Computed values

formula; space group; case; functional; remark; result; measured
Ta2NbAl9; C2/m; neutral Al vacancy (site 2 of 4), 24-atom cell; MS2; -; electronic density of states near the Fermi level (within about 0.4 eV) 0.366 states/eV per atom; -
Al3NiPt; P3m1; point defect Ga_Ni, 1 of 6 replaced; DFT (PBEsol); -; electronic density of states near the Fermi level (within about 0.4 eV) 0.218 states/eV per atom; -
WCrCN; Pmm2; -; DFT-LDA; -; electronic density of states near the Fermi level (within about 0.4 eV) 0.386 states/eV per atom; -
Co2SrAs2; I4/mmm; neutral point defect V_As, supercell of 25 atoms; DFT (r2SCAN); -; "electronic density of states near the Fermi level (within about 0.4 eV) 0.621 states/eV per atom; electron spin polarization in an energy window around E_F 2.48 %; total spin moment m_s of the cell 9.344 Bohr magnetons; maximum spin magnetic moment on a single atom 1.454 Bohr magnetons"; -
WC; R3m; neutral point defect C_i, supercell of 28 atoms; DFT-LDA; -; electronic density of states near the Fermi level (within about 0.4 eV) 0.305 states/eV per atom; -
NbTaN; P31m; neutral point defect B_i, supercell of 27 atoms; LAK; -; electronic density of states near the Fermi level (within about 0.4 eV) 0.410 states/eV per atom; -
CsCl-type CoSi; Pm-3m; point defect Ni_Co, 1 of 16 replaced; DFT (PBE); doubtful: the average over energy may be far from the value at the Fermi level itself, and can even change the other way; "electronic density of states near the Fermi level (within about 0.4 eV) 0.628 states/eV per atom; electron spin polarization in an energy window around E_F -34.89 %"; -
MnMgGe; P4/nmm; -; DFT (PBE); -; "electronic density of states near the Fermi level (within about 0.4 eV) 0.561 states/eV per atom; electron spin polarization in an energy window around E_F -18.64 %; maximum spin magnetic moment on a single atom 2.219 Bohr magnetons"; ordered moment = 2.9 μB (powder, for Mn, 2 K, neutron diffraction)
TiTaSi4; Amm2; neutral Ti vacancy, 30-atom cell; DFT (PBEsol); -; electronic density of states near the Fermi level (within about 0.4 eV) 0.323 states/eV per atom; -
rock-salt InP; Fm-3m; -; DFT (PBE); doubtful; electronic density of states near the Fermi level (within about 0.4 eV) 0.485 states/eV per atom; -
fcc Ti; -; neutral point defect B_i, supercell of 27 atoms; DFT (r2SCAN); -; electronic density of states near the Fermi level (within about 0.4 eV) 1.411 states/eV per atom; -
LiAuSn2; P-3m1; In substituting for Li, 1 in 9; DFT (r2SCAN); -; electronic density of states near the Fermi level (within about 0.4 eV) 0.310 states/eV per atom; -